r2SCAN run on tetragonal CuZr2La (space group P4mm, tetragonal) (remark: metallic, and in good metals electrons carry most of the heat) finished: Pugh's ratio B/G = 2.09, longitudinal wave speed c_L = 4.12 km s⁻¹, transverse speed of sound = 2.23 km s⁻¹, average sound speed v_avg = 2.49 km s⁻¹, Debye temp. = 258 K, glass limit of κ_lat = 0.58 W m-1 K-1
r2SCAN+rVV10 run on CsCl-type RbI (space group Pm-3m) finished: bulk modulus = 16 GPa [experiment: bulk modulus 13.7 GPa (extrapolated to zero pressure, where this structure is unstable, at 300 K, by x-ray diffraction under compression, on a polycrystal)]
r2SCAN+rVV10 run on Bi3InTe6 (space group R3m) finished: hole effective mass in the ab plane = 0.43 m0, m_h* along c = 1.0 m0
r2SCAN+rVV10 run on triclinic C10H21Cl2N3OPt (space group P-1, triclinic) finished: per-atom electron population of the occupied N(2p) states = 3.4, mean energy of the filled nitrogen 2p states measured from the valence band edge = -5.76 eV, per-atom electron population of the occupied H(1s) states = 0.7, mean energy of the filled hydrogen 1s states measured from the valence band edge = -5.52 eV, per-atom electron population of the occupied Pt(5d) states = 8.6, mean energy of the filled platinum 5d states measured from the valence band edge = -1.21 eV